Computed values

Within LDA, CsCl-type TlI (Pm-3m) is found to have a volume of 33.3 Å³/atom. Experimentally, it has a volume of 36.99 Å³/atom (diffraction).
Within PBE0, Bi₄S₃Te₃ (R3m) (+0.5% biaxial strain in the (0001) plane) is found to have a calculated E_gap of 1.13 eV. In experiments on unstrained Bi2Te1.5S1.5 (alloy, R-3m), the band gap is 0.2 eV (ARPES at 10-80 K).
Ru₃LaAs₂ (P6/mmm) (-1.6% biaxial strain in the (0001) plane) was studied in PBEsol, where its mean density of states in a window of roughly ±0.2 eV centred on EF equals 0.649 states/eV per atom and its average in-plane stress (σxx + σyy)/2 (tensile > 0) equals -4.807 GPa.
Within PBE, Co₃Sm₂Ge₅ (C2/c) is found to have a unit-cell parameter a of 11.27 Å, a lattice parameter b of 11.82 Å, a unit-cell parameter c of 5.836 Å and a β angle of the conventional unit cell of 120.1 degrees. When it is measured, a = 11.202, b = 11.886, c = 5.78 Å (single crystal, 295 K, single-crystal X-ray diffraction, on the paper's own axes).
Within PBE, Li₃Au (P4/mmm) is found to have a calculated E_gap of 0.00 eV.
BaPd2PSb (P4mm) (-2% biaxial strain in the (001) plane) was studied in PBE, where its volume equals 23.5 Å³/atom.
Within GLLB-SC, MgSr₂BaGe₂O₈ (P3̄m1) (-1.5% biaxial strain in the (0001) plane) is found to have an electron band mass of 0.46 m_e.
Within PBEsol, AlPdLi₂ (F4̄3m) (on the lattice of Li2AgAl) is found to have a Debye temperature from elastic wave velocities of 340.9 K.
Within PBE+U, MnY₂SbO₇ (Imma) is found to have a largest atomic spin magnetic moment of 3.910 μ_B.
Hg₃CdSe₄ (P4̄3m) was studied in PBEsol, where its lowest ω_opt(Γ) (< 0 if imaginary) equals 16.10 cm⁻¹.
Within PBE, AlGa₂ScO₆ (Cm) (-1.5% biaxial strain in the (100) plane) is found to have a maximum first-shell Ga–neighbour separation r_max of 2.001 Å and an out-of-plane strain ε⊥ for the (100) orientation of 1.558 %.
Within rigid-ion Morse (force field), GeSi₃O₈ (C2) (+1.6% biaxial strain in the (001) plane) is found to have a strain energy per atom of 0.799 meV atom⁻¹ and an average in-plane stress (σxx + σyy)/2 (tensile > 0) of 0.483 GPa.
Within LDA+U, MnO₂ (manganese dioxide) (Fd3̄m) is found to have a largest atomic spin magnetic moment of 2.798 μ_B. Measurements on MnO2 (rutile, P42/mnm) find an ordered moment of 2.34 μB (for Mn, neutron scattering).
wurtzite boron nitride (+3% uniaxial strain along [11-20]) was studied in PBEsol, where its static dielectric constant ε0 equals 7.0. Measurements on unstrained BN (phase not stated) find a static permittivity of 7.1.
AlGaN₂ (Pmn2₁) (+2.4% uniaxial strain along [100], other dimensions held) was studied in PBE, where its electron band mass equals 0.23 m_e.
Within PBEsol, a sheet of Cr4S3OBr4 is found to have a magnetization M of 1.00 μ_B/atom.
A free-standing 2D crystal of BiCdS₂Cl was studied in WC, where its calculated E_gap equals 1.20 eV.
Within LDA, AlCu₂Co (P4/mmm) is found to have a mean density of states in a window of roughly ±0.2 eV centred on EF of 0.901 states/eV per atom, a mean Fermi speed of 2.549 10⁵ m/s, a spin polarization ratio near the Fermi energy of -52.73 % and a largest atomic spin magnetic moment of 1.164 μ_B.
Within PBE, ZrV3O8 (P-4m2) is found to have a magnetization M of 0.25 μ_B/atom.
chalcopyrite ZnSiAs2 (I-42d) (-3% biaxial strain in the (001) plane, other dimensions held) was studied in PBE, where its calculated E_gap equals 1.08 eV. When unstrained ZnSiAs2 (chalcopyrite, I-42d) is measured, the band gap is 1.7 eV (298 K).
Within PBE+D3(BJ), Sn₂MgO₃ (P2₁/m) (+2.4% uniaxial strain along [010]) is found to have a calculated minimum direct energy gap of 1.301 eV.
Within PET-OMat-S (machine-learned potential), Mg₂YbSb₂ (P3̄m1) (remark: doubtful: it relaxed to a cell whose proportions differ from the given one's by over 8%) is found to have a volume of 26.9 Å³/atom. As measured, Mg2YbSb2 (P-3m1) has a volume of 28.24 Å³/atom (diffraction).
Within PBE, Mg2Br3I (P-6m2) is found to have a volume of 34.1 Å³/atom.
CaSrSTe (R3m) was studied in rVV10, where its volume equals 30.1 Å³/atom.